First-principles data

| Compound | Symmetry | System | Theory | Remark | Result | experiment |
|---|---|---|---|---|---|---|
| W3V2Nb3 | Immm, No. 71 | - | r2SCAN+SOC | - | density of electronic states g(E) within roughly 0.2 eV on either side of the Fermi level 0.849 states/eV per atom | - |
| CoNiGe2Si2 | R3m | +3% biaxial strain in the (0001) plane, other dimensions held | PBEsol | - | density of electronic states g(E) within roughly 0.2 eV on either side of the Fermi level 0.291 states/eV per atom; E(ε) − E(0) 24.64 meV/atom; average in-plane stress (σ_xx + σ_yy)/2 (tensile > 0) 8.999 GPa | - |
| Fe3Ir2Ni5 | P3m1 | +3% uniaxial strain along [0001] | r²SCAN | - | density of electronic states g(E) within roughly 0.2 eV on either side of the Fermi level 1.050 states/eV per atom; spin polarization around the Fermi energy -50.25 %; maximum local spin moment 2.880 Bohr magnetons | - |
| PdSc2Si2 | C2/m, No. 12 | under uniaxial strain of +2.4% in the [001] direction | optB86b-vdW | doubtful: the average over energy may be far from the value at the Fermi level itself, and can even change the other way | density of electronic states g(E) within roughly 0.2 eV on either side of the Fermi level 0.735 states/eV per atom | - |
| FeNiB2 | Amm2 | - | AM05 | - | density of electronic states g(E) within roughly 0.2 eV on either side of the Fermi level 0.471 states/eV per atom; average v_F 2.940 10⁵ m/s; spin polarization around the Fermi energy 3.93 %; maximum local spin moment 0.893 Bohr magnetons | - |
| SnZr4C2Sb | P-6m2, No. 187 | - | MS-B86bl | - | density of electronic states g(E) within roughly 0.2 eV on either side of the Fermi level 0.465 states/eV per atom | - |
| CuCo3Nb2 | R-3m, No. 166 | ε_biax = +2% in the (10-10) plane, all other strains zero | MVS | - | density of electronic states g(E) within roughly 0.2 eV on either side of the Fermi level 1.421 states/eV per atom | - |
| VMgN2 | P6_3/mmc, No. 194 | - | OFR2 | - | density of electronic states g(E) within roughly 0.2 eV on either side of the Fermi level 0.238 states/eV per atom; spin polarization around the Fermi energy -61.60 %; maximum local spin moment 0.789 Bohr magnetons | - |
| AlCuPtY3Mg3 | P-6, No. 174 | - | PBEsol | doubtful | density of electronic states g(E) within roughly 0.2 eV on either side of the Fermi level 0.822 states/eV per atom | - |
| InPt2 | P6_3/mmc, No. 194 | - | HLE17 | - | density of electronic states g(E) within roughly 0.2 eV on either side of the Fermi level 0.278 states/eV per atom | - |
| CuY2Ge6 | Amm2, No. 38 | under uniaxial strain of +2% in the [010] direction | r2SCAN-L | - | density of electronic states g(E) within roughly 0.2 eV on either side of the Fermi level 0.248 states/eV per atom | - |
| distrontium iridium tetroxide (Sr2IrO4) | I4/mmm, No. 139 | pressure: 15 GPa | r²SCAN | - | density of electronic states g(E) within roughly 0.2 eV on either side of the Fermi level 0.458 states/eV per atom | - |
| Cu5PdNi2 | I4/mmm | - | r²SCAN | - | density of electronic states g(E) within roughly 0.2 eV on either side of the Fermi level 0.613 states/eV per atom; isotropic shear modulus μ (Hill approximation) 62.62 GPa; E_VRH 168.4 GPa; single-crystal elastic constant C11 229.5 GPa; single-crystal elastic constant C12 151.6 GPa; single-crystal elastic constant C13 162.1 GPa | - |
| CsCl-type plutonium monoantimonide | - | - | r²SCAN | - | density of electronic states g(E) within roughly 0.2 eV on either side of the Fermi level 2.473 states/eV per atom; average v_F 1.516 10⁵ m/s; spin polarization around the Fermi energy 57.33 %; maximum local spin moment 5.402 Bohr magnetons | PuSb (Fm-3m): ordered moment = 0.75 μB (single crystal, for Pu, neutron diffraction) |
| Au2Ag2Pt | Cm, No. 8 | in the unit cell of PtCd2Ag2 | AM05 | - | density of electronic states g(E) within roughly 0.2 eV on either side of the Fermi level 0.321 states/eV per atom | - |
| Ni5Si | C2/m, No. 12 | - | PBEsol | - | density of electronic states g(E) within roughly 0.2 eV on either side of the Fermi level 1.281 states/eV per atom; spin polarization around the Fermi energy -10.68 %; maximum local spin moment 0.086 Bohr magnetons | - |
| YMn2SnSi | I4mm | - | PBEsol | not the ground state | density of electronic states g(E) within roughly 0.2 eV on either side of the Fermi level 0.574 states/eV per atom; spin polarization around the Fermi energy -19.80 %; maximum local spin moment 2.118 Bohr magnetons; magnetocrystalline anisotropy energy (positive for an easy axis) 0.198 meV/atom; volumetric magnetocrystalline anisotropy K_mc (positive for easy axis, negative for easy plane) 1.824 MJ/m³; atomic orbital magnetic moment (most magnetic element) 0.022 Bohr magnetons | - |
| Cu2NbTi3 | P4/mmm, No. 123 | - | OFR2 | - | density of electronic states g(E) within roughly 0.2 eV on either side of the Fermi level 1.522 states/eV per atom | - |
| ZrCu | Cm, No. 8 | - | PBEsol | - | density of electronic states g(E) within roughly 0.2 eV on either side of the Fermi level 1.004 states/eV per atom | - |
| PtCu3 | Pmm2 | - | LDA+SOC | - | density of electronic states g(E) within roughly 0.2 eV on either side of the Fermi level 0.375 states/eV per atom; average v_F 5.565 10⁵ m/s | - |
| RuCr2 | Fd-3m, No. 227 | - | HSE12s | - | density of electronic states g(E) within roughly 0.2 eV on either side of the Fermi level 0.618 states/eV per atom | - |
| Pd3GdB | Pm-3m, No. 221 | - | r²SCAN | doubtful | density of electronic states g(E) within roughly 0.2 eV on either side of the Fermi level 1.319 states/eV per atom; spin polarization around the Fermi energy 50.56 % | - |
| AlFe3Ge2 | P6/mmm, No. 191 | - | LDA | - | density of electronic states g(E) within roughly 0.2 eV on either side of the Fermi level 0.602 states/eV per atom; spin polarization around the Fermi energy -57.91 %; maximum local spin moment 1.437 Bohr magnetons | - |
| Al2CoPd2MnTi2 | P-4m2, No. 115 | - | N12 | - | density of electronic states g(E) within roughly 0.2 eV on either side of the Fermi level 0.638 states/eV per atom; spin polarization around the Fermi energy -10.32 % | - |